Calculated properties

La3Pd3Te4 (I-43d); r2SCAN+rVV10; formation enthalpy -1.4 eV/atom
VHf₂Si₂ (P4/mbm); DFT (r2SCAN); formation enthalpy -0.8 eV/atom
Sc4MgIr2Ga (R-3m); DFT (r2SCAN); formation enthalpy -0.7 eV/atom
WLi₂Cl₆ (R3̄); r2SCAN+U+rVV10; formation enthalpy -1.5 eV/atom
Pt2Al (Pnma); DFT (r2SCAN); formation enthalpy -0.9 eV/atom [lab value: Pt2Al (Pmma): formation enthalpy = -264 kJ/mol (quoted from the de Boer 1988 and Pretorius 1991 compilations)]
VMoO₅ (vanadyl molybdate) (P1̄); r2SCAN+U; formation enthalpy -2.1 eV/atom
Ca₂Ge₂Bi (P4/mbm); r2SCAN+rVV10; formation enthalpy -0.7 eV/atom
V₄NiCuO₁₂ (C2); r2SCAN+U; formation enthalpy -2.0 eV/atom